crystal & space group & case & theory & remark & result & experimental value \\
\hline
ZnTlGaO4 & R3m & +1.5% biaxial strain in the (10-10) plane & PBEsol & - & lattice constant c 26.37 Å; density 7.705 g/cm³; mean distance to the nearest neighbour 2.007 Å; shortest distance from Ga to its first shell of neighbours 1.941 Å; longest distance from Ga to its first shell of neighbours 1.978 Å; strain normal to the (10-10) plane -1.743 % & - \\
NiO6RbV & Imma & - & LDA & doubtful & lattice constant c 9.582 Å & - \\
AuCu3Mg2 & R-3m & - & LDA & doubtful & lattice constant c 12.81 Å & - \\
BaO9Ru3Sr2 & P4/mmm & uniaxial [100] strain of -1% & PBE & - & lattice constant c 12.00 Å; density 6.623 g/cm³; mean distance to the nearest neighbour 2.147 Å; shortest distance from Ba to its first shell of neighbours 2.817 Å; longest distance from Ba to its first shell of neighbours 2.901 Å & - \\
PtNi3AuZn3 & P-4m2 & +1.6% biaxial strain in the (100) plane & PBE & - & lattice constant c 7.672 Å; density 11.72 g/cm³; mean distance to the nearest neighbour 2.646 Å; shortest distance from Pt to its first shell of neighbours 2.657 Å; longest distance from Pt to its first shell of neighbours 2.735 Å; strain normal to the (100) plane -2.164 % & - \\
Cu2TlSe2 & I4/mmm & -1.2% biaxial strain in the (100) plane & PBEsol & - & lattice constant c 13.96 Å; density 8.157 g/cm³; mean distance to the nearest neighbour 2.606 Å; shortest distance from Tl to its first shell of neighbours 3.309 Å; longest distance from Tl to its first shell of neighbours 3.309 Å; strain normal to the (100) plane 1.039 % & unstrained Cu2TlSe2 (I4/mmm): c = 14.03 Å (single crystal, single-crystal X-ray diffraction) \\
stannite copper manganese tin sulfide & I-42m & uniaxial [100] strain of +0.75% & PBE & - & lattice constant c 10.86 Å; density 4.296 g/cm³; mean distance to the nearest neighbour 2.350 Å; shortest distance from Sn to its first shell of neighbours 2.480 Å; longest distance from Sn to its first shell of neighbours 2.480 Å & unstrained Cu2MnSnS4 (tetragonal, I-42m): c = 10.818 Å, density = 4.32 g/cm³ (X-ray density) \\
Ba2N4ScV & P4mm & biaxial ε_∥ = -3.6%, (100) plane & PBE & - & lattice constant c 8.009 Å; density 5.520 g/cm³; mean distance to the nearest neighbour 2.147 Å; shortest distance from Ba to its first shell of neighbours 2.751 Å; longest distance from Ba to its first shell of neighbours 3.413 Å; strain normal to the (100) plane 3.816 % & - \\
tetragonal strontium hafnate & I4/mcm & uniaxial [100] strain of +0.75% & PBE & - & lattice constant c 8.314 Å; density 7.474 g/cm³; mean distance to the nearest neighbour 2.196 Å; shortest distance from Sr to its first shell of neighbours 2.641 Å; longest distance from Sr to its first shell of neighbours 2.911 Å; mean transverse strain -0.174 % & unstrained SrHfO3 (perovskite): density = 7.74 g/cm³ (from unit-cell volume) \\
HgS4SnZn & I-4 & uniaxial [110] strain of -3% & PBEsol & - & lattice constant c 10.84 Å; density 5.207 g/cm³; mean distance to the nearest neighbour 2.367 Å; shortest distance from Sn to its first shell of neighbours 2.418 Å; longest distance from Sn to its first shell of neighbours 2.420 Å; mean transverse strain 0.747 % & - \\
copper(II) sulfide & P4_2/mmc & uniaxial [100] strain of -1.6% & PBEsol & - & lattice constant c 5.963 Å; density 4.613 g/cm³; mean distance to the nearest neighbour 2.257 Å; shortest distance from S to its first shell of neighbours 2.254 Å; longest distance from S to its first shell of neighbours 2.267 Å & unstrained CuS (covellite, P63/mmc): density = 4.7 g/cm³ (specific gravity) \\
MgO2Pb & P4mm & - & rev-vdW-DF2 & doubtful & lattice constant c 4.399 Å & - \\
ordered Sn0.5Ge0.5 & R-3m & biaxial ε_∥ = -4.5%, (11-20) plane & r2SCAN & - & lattice constant c 20.52 Å; density 5.755 g/cm³; mean distance to the nearest neighbour 2.552 Å; shortest distance from Ge to its first shell of neighbours 2.518 Å; longest distance from Ge to its first shell of neighbours 2.592 Å; strain normal to the (11-20) plane 3.854 % & - \\
Ag2GaAlO4 & P-6m2 & +0.8% biaxial strain in the (10-10) plane & PBE & - & lattice constant c 25.09 Å; density 6.475 g/cm³; mean distance to the nearest neighbour 2.019 Å; shortest distance from Ag to its first shell of neighbours 2.136 Å; longest distance from Ag to its first shell of neighbours 2.142 Å; strain normal to the (10-10) plane -0.469 % & - \\
N3Nb2Zr & P-3m1 & - & PBE & doubtful & lattice constant c 16.64 Å & - \\
CaCuO2 & P4/mmm & biaxial ε_∥ = -1.5%, (100) plane & PBEsol & - & lattice constant c 3.106 Å; density 4.988 g/cm³; mean distance to the nearest neighbour 2.034 Å; shortest distance from Ca to its first shell of neighbours 2.441 Å; longest distance from Ca to its first shell of neighbours 2.477 Å; strain normal to the (100) plane 0.914 % & unstrained CaCuO2 (tetragonal, P4/mmm): a = 3.85, c = 3.16 Å \\
CaCdF4 & P4/mmm & biaxial ε_∥ = -0.8%, (100) plane & PBE & - & lattice constant c 5.450 Å; density 4.609 g/cm³; mean distance to the nearest neighbour 2.363 Å; shortest distance from F to its first shell of neighbours 2.363 Å; longest distance from F to its first shell of neighbours 2.384 Å; strain normal to the (100) plane 0.837 % & - \\